Computed values

Within r2SCAN+D3(BJ), H6O2ICl (space group R3m) is found to have a formation energy of -0.86 eV per atom.
Rb₂GeF₄Br₂ (space group I4/mmm, tetragonal) was studied in r2SCAN+rVV10, where its formation energy equals -2.49 eV per atom.
Within vdW-DF-cx, Cs3RbAu2Bi2 (space group Pm) (remark: doubtful: it includes the strain energy of another functional's geometry) is found to have a formation energy of -0.43 eV per atom.
Pb₆LaCa (space group Fm3̄m, cubic) was studied in HSE06 (remark: doubtful: it includes the strain energy of another functional's geometry), where its formation energy equals -0.45 eV per atom.
Sn₃Bi₂As₆ (space group R3m, rhombohedral) was studied in r2SCAN, where its formation energy equals 0.00 eV per atom.
Mg₆SeSTe₄ (space group C2/m, monoclinic) was studied in rVV10 (remark: doubtful: it includes the strain energy of another functional's geometry), where its formation energy equals -0.94 eV per atom.
SnHg₇ (space group Fm3̄m, cubic) was studied in r2SCAN+SOC, where its formation energy equals 0.06 eV per atom.
AuInSb₂ (space group Cmmm, orthorhombic) was studied in TM, where its formation energy equals -0.02 eV per atom.
Within r2SCAN, AgYLaCa (space group P4mm, tetragonal) is found to have a formation energy of -0.12 eV per atom.
Al₃In₃N₂As₄ (space group P3m1, trigonal) was studied in N12, where its formation energy equals -0.06 eV per atom.
Within PBEsol, SnHgCu₂SSe₃ (space group Cm, monoclinic) is found to have a formation energy of -0.28 eV per atom.
Mo₅Ta (space group C2/m, monoclinic) was studied in PET-MAD-S 1.6 (machine-learned potential), where its formation energy equals -0.08 eV per atom.
TlLi₃I₄ (space group Cmmm, orthorhombic) was studied in r2SCAN+D3(BJ), where its formation energy equals -1.35 eV per atom.
PtMo (space group P4/nmm, tetragonal) was studied in PBEsol, where its formation energy equals -0.23 eV per atom.
Within r2SCAN, NiCoLa₂Se₆ (space group R3̄, rhombohedral) is found to have a formation energy of -1.18 eV per atom.
Within r2SCAN, LaNi2B2 (space group C2/c) is found to have a formation energy of -0.48 eV per atom.
Within r2SCAN, Rh₃Cr (space group Pm3̄m, cubic) is found to have a formation energy of -0.14 eV per atom.
Within LDA, Pt₄NbTa₃ (space group Fmm2, orthorhombic) (remark: doubtful: it includes the strain energy of another functional's geometry) is found to have a formation energy of -0.65 eV per atom.
HfLi₂I₆ (space group P3̄1m, trigonal) was studied in LDA, where its formation energy equals -1.55 eV per atom.
Experiment gives FePt (P4/mmm) a formation enthalpy of -45.9 kJ/mol (give or take 0.02). Within MS-PBEl, FePt (space group P4/nmm) (remark: doubtful: it relaxed to a cell whose proportions differ from the given one's by over 8%) is found to have a formation energy of -0.19 eV per atom.
Within PBEsol, Fr2Mn2BrCl5 (space group Amm2) (remark: not the ground state) is found to have a formation energy of -1.46 eV per atom.
B₅N₂P₂As (space group R3m, rhombohedral) was studied in r2SCAN+SOC, where its formation energy equals -0.14 eV per atom.
Within PBEsol, SnPb3S3Se (space group R3m) is found to have a formation energy of -0.53 eV per atom.
Within RPA@r2SCAN, CaGeTe₂ (space group P4/mmm, tetragonal) is found to have a formation energy of -0.86 eV per atom.
Within r2SCAN+D3(BJ), BiLi₂Rb (space group Fm3̄m, cubic) is found to have a formation energy of -0.50 eV per atom.
Within rMS-RPBEl, NbTa₄HfC₆ (space group P3m1, trigonal) is found to have a formation energy of -0.67 eV per atom.
Within PBEsol, CdC₂N₂Se₂ (space group C2/c, monoclinic) is found to have a formation energy of 0.30 eV per atom.
SnZn₂SiN₄ (space group I4̄, tetragonal) was studied in PET-MAD-S 1.6 (machine-learned potential), where its formation energy equals -0.54 eV per atom.
LuNiGa (space group P-6m2) was studied in r2SCAN, where its formation energy equals -0.62 eV per atom.
Within HSE06, InFeBa₂O₆ (space group Fm3̄m, cubic) (remark: not the ground state) is found to have a formation energy of -1.91 eV per atom.
Within PBEsol, Cd₄BeS₅ (space group I4̄m2, tetragonal) is found to have a formation energy of -0.68 eV per atom.
Within rVV10, Pd₂TiMg (space group Fm3̄m, cubic) is found to have a formation energy of -0.59 eV per atom.